Simulation summary

- BaCu3O4 (space group Cmmm): PBEsol+SOC density of states within about 0.2 eV of the Fermi level 0.337 states/eV per atom, largest spin moment on one atom 0.217 μB, largest orbital moment on one atom, in size 0.040 μB
- hexagonal KSrCO3F (space group P-6m2): DFT-PBEsol calculated band gap 4.16 eV [experiment: optical gap 6.36 eV (single crystal, UV transmission cut-off wavelength)]
- GdMnCo4 (space group F-43m): LDA+U (remark: not the ground state) volume 12.7 Å³ per atom
- orthorhombic CsCuSe (space group Cmcm): DFT-PBEsol volume 39.8 Å³ per atom
- hexagonal HfPd2Al (space group P63/mmc): DFT-PBEsol bulk modulus 169 GPa
- Pb3CdSe4 (space group C2/m): DFT-PBEsol (remark: doubtful) static permittivity 89.9
- tetragonal HfTiN2S (space group I4mm): DFT (LDA) hole mass (harmonic mean over directions) 0.425 m_e, shear modulus (Hill average) 26.98 GPa, Young's modulus (Hill average) 76.17 GPa, elastic constant C11 187.9 GPa, elastic constant C12 124.1 GPa
- La2TeS (space group R-3m): DFT-PBEsol bulk modulus 73 GPa
- triclinic TaNb5As2P4 (space group P1): PET-MAD-S 1.6 (machine-learned potential) bulk modulus 166 GPa
- Sn2As2STe4 (space group P-3m1), on the lattice of Sn2Sb2STe4: r2SCAN+rVV10 (remark: without LO-TO splitting) top optical phonon 195 cm⁻¹
- orthorhombic V3Cu (space group Cmmm): DFT-r2SCAN resistivity at 300 K 25.7 μΩ cm
- ZrSn3Te8 (space group R-3m): HSE06+D3(BJ) lowest optical phonon at the zone centre (negative if imaginary) 17.17 cm⁻¹
- rhombohedral ordered Mg0.4Cd0.2Zn0.4S (space group R3m): vdW-DF-cx calculated smallest direct gap 1.885 eV
- tetragonal SrAg2P2 (space group I4/mmm): DFT (LDA) (remark: without LO-TO splitting) top optical phonon 366 cm⁻¹
- Ag2MgSnCl6 (space group R3): PBE0 volume 25.1 Å³ per atom
- tetragonal Ti3Rh2Pd (space group P4/mmm): SevenNet-0 (machine-learned potential) energy of formation -0.73 eV per atom
- PbSnSSe (space group P2/m), -1% uniaxial strain along [100]: PET-OMat-S (machine-learned potential) (remark: without LO-TO splitting) top optical phonon 196 cm⁻¹
- monoclinic Ag2ZnGeSe2S2 (space group C2): DFT (LDA) (remark: doubtful: it includes the strain energy of another functional's geometry) energy of mixing from Ag2ZnGeS4 and Ag2ZnGeSe4 in the I-42m structure 0.603 meV/atom
- triclinic ordered In0.5Ga0.25Al0.25Sb0.5P0.5 (space group P1): r2SCAN+SOC hole mass (harmonic mean over directions) 0.142 m_e, energy of mixing from In2GaAlP4 and In2GaAlSb4 in the I-4 structure 31.19 meV/atom
- Ta5Nb3 (space group P4/mmm): PET-OMAD-S (machine-learned potential) (remark: without LO-TO splitting) top optical phonon 192 cm⁻¹
- monoclinic NiGa2S4 (space group C2/m): DFT-HSE06 largest spin moment on one atom 1.559 μB
- orthorhombic AuCuS (space group Cmcm): MACE-MPA-0 (machine-learned potential) energy of formation -0.09 eV per atom
- Ni4N (space group Pm-3m), -1.6% biaxial strain in the (001) plane: optB86b-vdW+SOC net moment 0.24 μB per atom
- trigonal K2Rb2SeSO6 (space group P3m1): DFT-r2SCAN mean electronic relative permittivity 2.459, long-wavelength refractive index (mean over directions) 1.568, birefringence (extraordinary less ordinary index) -0.037
- YSAt (space group P21/m): r2SCAN+D3(BJ)+SOC volume 35.7 Å³ per atom
- trigonal RbInSbH (space group P3m1): r2SCAN+D3(BJ) (remark: doubtful) static permittivity 10.9
- Ag2GaAlS4 (space group I-4): DFT-r2SCAN density 4.281 g/cm³, mean distance to the nearest neighbour 2.339 Å, lattice constant a 5.745 Å, lattice constant c 10.36 Å, mean distance from the S site to its 2 nearest neighbours 2.273 Å
- rhombohedral Ti2IrN (space group R-3m): RPA@r2SCAN energy of formation -1.20 eV per atom
- orthorhombic CaAg2 (space group Imma), +1.5% biaxial strain in the (010) plane: DFT (LDA) density of states within about 0.2 eV of the Fermi level 0.357 states/eV per atom, energy relative to the unstrained cell 4.379 meV/atom, mean in-plane stress, positive in tension 2.048 GPa
- L12 Mn3Ge, +1.2% uniaxial strain along [001]: DFT-PBEsol density of states within about 0.2 eV of the Fermi level 1.124 states/eV per atom, mean Fermi velocity 1.867 10⁵ m/s, spin polarisation near the Fermi level 62.21 %, largest spin moment on one atom 1.701 μB, energy relative to the unstrained cell 0.381 meV/atom, uniaxial stress, positive in tension 0.978 GPa [experiment: unstrained Mn3Ge (Pm-3m): ordered moment 0.87 μB (powder, for Mn, saturation magnetisation per Mn)]
- orthorhombic VAu (space group Pmma): WC density of states within about 0.2 eV of the Fermi level 1.046 states/eV per atom, mean Fermi velocity 2.666 10⁵ m/s
- orthorhombic HfMoGe (space group Pnma), +1% biaxial strain in the (010) plane: HISS calculated band gap 0.00 eV